DFT results

CGe12Si3 (P3m1) by PET-OMAD-S (machine-learned potential) => average volume per atom 20.8 A^3/atom
Au-Cu-Ag compound Au3CuAg2 (C2/m), [010] axis strained uniaxially by +1.5% by HSE12s+SOC => density of states N(E) averaged over approximately E_F ± 0.2 eV 0.213 states/eV per atom, strain-induced change in total energy 0.911 meV per atom, uniaxial tensile stress (negative in compression) 0.732 GPa
MgGaAlSe3Te (P1) by LAK => average volume per atom 28.3 A^3/atom
ordered CdSe0.5Te0.5 (I-42d), at 2 gigapascals by RS-DDH => calculated VBM–CBM gap 1.54 eV
La2Sb (P4/nmm) by SevenNet-l3i5 (machine-learned potential) => heat of formation -0.94 eV/atom; vs experiment: La2Sb (I4/mmm): formation enthalpy = -293.8 kJ/mol (300 K, direct-reaction isoperibol calorimetry)
strontium tin fluoride (SrSnF6) (P312), sheared by +5.4% between the [11-20] and [1-100] axes by SevenNet-l3i5 (machine-learned potential) => strain-induced change in total energy 1.210 meV per atom, shearing stress (τ) 0.401 GPa
Zn6SSe2Te3 (Pm) by r2SCAN-L (remark: doubtful: it includes the strain energy of another functional's geometry) => heat of formation -0.66 eV/atom
Mg2ScSn (P4/mmm), +2.4% biaxial strain in the (001) plane by CHGNet 0.3.0 (machine-learned potential) (remark: without LO-TO splitting) => maximum zone-center phonon frequency (no LO-TO splitting) 146 cm⁻¹
Sc2Si4O11 (P-1) by r2SCAN+D3(BJ) => m_e* 1.65 m0
Ca-Rh-Ni compound Ca2Rh3Ni (R-3m), uniaxial [1-100] strain of +2%, laterally clamped by DFT (PBEsol) (remark: without LO-TO splitting) => maximum zone-center phonon frequency (no LO-TO splitting) 255 cm⁻¹
potassium niobium oxide (P4mm), [001] axis strained uniaxially by -3% by DFT-LDA (remark: doubtful; without LO-TO splitting) => maximum zone-center phonon frequency (no LO-TO splitting) 581 cm⁻¹; vs experiment: unstrained KNbO3 (orthorhombic perovskite, Amm2): highest zone-centre phonon = 601 cm⁻¹ (ceramic, Raman)
Pb2ZrTiO6 (Pm) by DFT (PBEsol) => modulus of rigidity (Hill average) 26.10 GPa, aggregate Young's modulus Y (VRH) 63.85 GPa, highest Gamma-point phonon wavenumber of the calculated cell 776.6 cm⁻¹, ν_VRH 0.223, longitudinal sound velocity v_l (polycrystalline) 3.315 km s⁻¹, polycrystalline transverse sound velocity 1.978 km s⁻¹; vs experiment: PbZr0.5Ti0.5O3 (alloy): shear modulus = 30 GPa (ceramic, sample possibly porous)
In4AsPSb2 (I-4) by r2SCAN meta-GGA (remark: doubtful: the gap is so narrow that the bands may be inverted) => m_e* 0.02 m0
cesium rubidium calcium antimonide (CsRbCa2Sb2) (P4mm) by DFT (PBEsol) => total (electronic + ionic) dielectric constant 11.7
AgCuCdSiSe4 (I-4) by r2SCAN meta-GGA (remark: without LO-TO splitting) => maximum zone-center phonon frequency (no LO-TO splitting) 400 cm⁻¹
V-Pt-Ni compound VPtNi (P-6m2) by PET-OMat-S (machine-learned potential) => average volume per atom 13.2 A^3/atom
In2GaBP4 (Pmm2) by HSE06 hybrid DFT => calculated lowest direct band-gap energy E_dir 1.469 eV
sodium lithium beryllium phosphide (NaLiBe2P2) (P-3m1) by WC => hole eff. mass (directional harmonic avg.) 0.451 m0
PbAt2 (P63mc), [11-20] axis strained uniaxially by +1.2% by rVV10 (remark: without LO-TO splitting) => maximum zone-center phonon frequency (no LO-TO splitting) 105 cm⁻¹
La-Ti-Au-Zn compound LaTiAu2Zn (I-4m2) by OFR2 => density of states N(E) averaged over approximately E_F ± 0.2 eV 0.962 states/eV per atom
SrSiN2 (I-42d) by DFT (PBEsol) => lowest Γ-point phonon frequency excluding acoustic modes (imaginary reported as negative) 139.8 cm⁻¹, mean high-frequency relative permittivity 5.189, static refractive index n(0) averaged over directions 2.278, birefringence Δn (n_e − n_o) -0.078
LuBrI2 (P21/m) by r2SCAN+rVV10 (remark: doubtful: it includes the strain energy of another functional's geometry) => heat of formation -1.91 eV/atom
Cu-Pd compound CuPd (P3m1) by r2SCAN meta-GGA => ρ 10.55 g/cm3, average nearest-neighbour interatomic distance 2.555 Å, unit-cell parameter a 2.691 Å, unit-cell edge length c 8.533 Å, mean distance between the copper site and the 12 closest atoms 2.623 Å
SrBe2PAs (I4mm) by HSEsol => calculated lowest direct band-gap energy E_dir 1.325 eV
niobium gold boride (NbAuB) (P-62m) by MACE-MPA-0 (machine-learned potential) => lowest Γ-point phonon frequency excluding acoustic modes (imaginary reported as negative) 67.25 cm⁻¹
ZrSiC2 (Pmn21) by r2SCAN meta-GGA => average volume per atom 11.8 A^3/atom
scandium indium aluminum nitride (Sc2InAlN4) (P4mm) by DFT (PBEsol) => lowest Γ-point phonon frequency excluding acoustic modes (imaginary reported as negative) -103.6 cm⁻¹
zirconium niobium nitride (ZrNbN2) (C2/m) by HSE06 hybrid DFT => calculated VBM–CBM gap 0.00 eV
yttrium bismuth oxide (Y6BiO12) (R-3), [0001] axis strained uniaxially by -2.4% by rVV10 => density of states N(E) averaged over approximately E_F ± 0.4 eV 0.577 states/eV per atom
Ba-Ag-Au-Zn compound BaAgAu2Zn (I-4m2) by r2SCAN meta-GGA => ρ 9.868 g/cm3, average nearest-neighbour interatomic distance 2.877 Å, unit-cell parameter a 4.480 Å, unit-cell edge length c 11.81 Å, mean distance between the silver site and the 4 closest atoms 2.732 Å
Pt-Ni-Al compound Pt2NiAl3 (R3m), under biaxial strain of +1% in the (11-20) plane by SevenNet-l3i5 (machine-learned potential) => average volume per atom 17.0 A^3/atom
CdBiP (I212121) by r2SCAN meta-GGA => incompressibility 36 GPa